CdZnSSe (Pmm2, orthorhombic), -1% (010) biaxial strain by r2SCAN → calculated smallest direct gap 1.342 eV [measured: Cd0.5Zn0.5S0.5Se0.5 (wurtzite, P63mc): band gap = 2.43 eV (film, 300 K, optical transmission)]
MgZnO2 (magnesium zinc oxide) (R3m, rhombohedral), +2.4% (0001) biaxial strain by PBEsol → energy relative to the unstrained cell 10.22 meV/atom, mean in-plane stress, positive in tension 5.817 GPa